Crystal; Symmetry; System; Functional; Remark; Theoretical band gap [eV]; measured
In2Ag6Ni3; C2/m, #12; -; HSEsol; -; 0.00; -
Cd2PbSe3; C2/c, #15; -; hybrid DFT (HSE06); -; 0.47; -
ordered Mg0.75Zn0.25O; Cm, #8; (0 1 0) facet, 6.6 Å thick; r2SCAN+D3(BJ); -; 3.08; -
Ti2Ge; I4/mmm, #139; (0 0 1) facet, 14.3 Å thick; HISS; -; 0.00; -
CrPdO4; I4_1md, #109; -; hybrid DFT (HSE06); doubtful; 0.70; -
YAgSSe; R-3m; (0001) surface, 10.9 Å film; r2SCAN+D3(BJ); -; 2.06; -
InSnRbCl6; P312, #149; (11-20) facet, 7.0 Å thick; hybrid DFT (HSE06); -; 4.60; -
RhLiRb2H6; P-3m1, #164; (11-20) facet, 8.9 Å thick; HISS; -; 3.95; -
Hg3Zn2SeTe4; Imm2; -; DFT-PBEsol; -; 0.00; -
NiRb2Cl5; I4mm, #107; (1 0 0) facet, 10.5 Å thick; DFT (r2SCAN); -; 0.77; -
InRh5Sc4; P4/mmm, #123; (1 0 1) facet, 12.6 Å thick; HISS; -; 0.00; -
rock-salt GaN; Fm-3m, #225; (1 1 0) facet, 4.5 Å thick; hybrid DFT (HSE06); -; 0.00; bulk GaN (P63mc): band gap = 3.4 eV (bulk)
Ti3Zr2Ge4; P2_1/c, #14; (0 1 0) facet, 13.8 Å thick; DFT (r2SCAN); -; 0.00; -
Pt2GdSi2; P4/nmm, #129; (1 0 0) facet, 4.2 Å thick; BEEF-vdW; -; 0.00; -
Zn2Au2Pd5; C2/m, #12; (0 1 0) facet, 6.0 Å thick; HISS; -; 0.00; -
V4CrW; P2/m; -; AM05; -; 0.00; -
RaAs2O6; P-31m; -; r2SCAN+D3(BJ)-ATM; -; 4.06; -
FeTi2; I4/mmm, #139; (1 1 0) facet, 10.4 Å thick; hybrid DFT (HSE06); -; 0.00; -
Ni2PtFe3; -; film with its surfaces parallel to the (110) planes, approximately 7 Å thick, indexed in the unit cell of the ordered structure; HISS; -; 0.00; -
GaZn4Ca5; P4/mmm, #123; (1 1 0) facet, 10.2 Å thick; hybrid DFT (HSE06); -; 0.00; -
Ni3Pt3Co; Imm2, #44; (0 1 0) facet, 3.6 Å thick; PBEsol+DMFT; -; 0.00; -
ordered Zn0.75Hg0.25S; P6_3mc, #186; -; DFT-PBEsol; -; 1.26; -
TaKN2; I-42d, #122; -; hybrid DFT (HSE06); -; 3.67; TaKN2 (Pbca): band gap = 2.5 eV (powder, diffuse reflectance)
Al2Ag5; R-3m, #166; (0001) facet, 15.8 Å thick; r2SCAN+D3(BJ)-ATM; -; 0.00; -
Cr2CoB2; P4/mbm; (101) surface, 7.8 Å film; hybrid DFT (HSE06); -; 0.00; -
Al3Ag; P4/nmm, #129; (1 1 0) facet, 10.2 Å thick; DFT-PBEsol; -; 0.00; -
Ti2NbMo5; I4/mmm; -; r2SCAN+rVV10; -; 0.00; -
Zr5CN4; Immm; (010) surface, 9.1 Å film; DFT (r2SCAN); -; 0.00; -
RuMg2H6; Fm-3m, #225; (1 1 1) facet, 11.4 Å thick; hybrid DFT (HSE06); -; 4.49; -
TiScLa2O6; P2_1/c, #14; (0 1 0) facet, 5.7 Å thick; HSEsol; -; 1.64; -
Pd3PtSe8; C2/m, #12; freestanding sheet, 2-layer slab; r2SCAN+D3(BJ); -; 0.00; -
AlWTi2; Fm-3m, #225; (1 1 0) facet, 6.7 Å thick; AM05; -; 0.00; -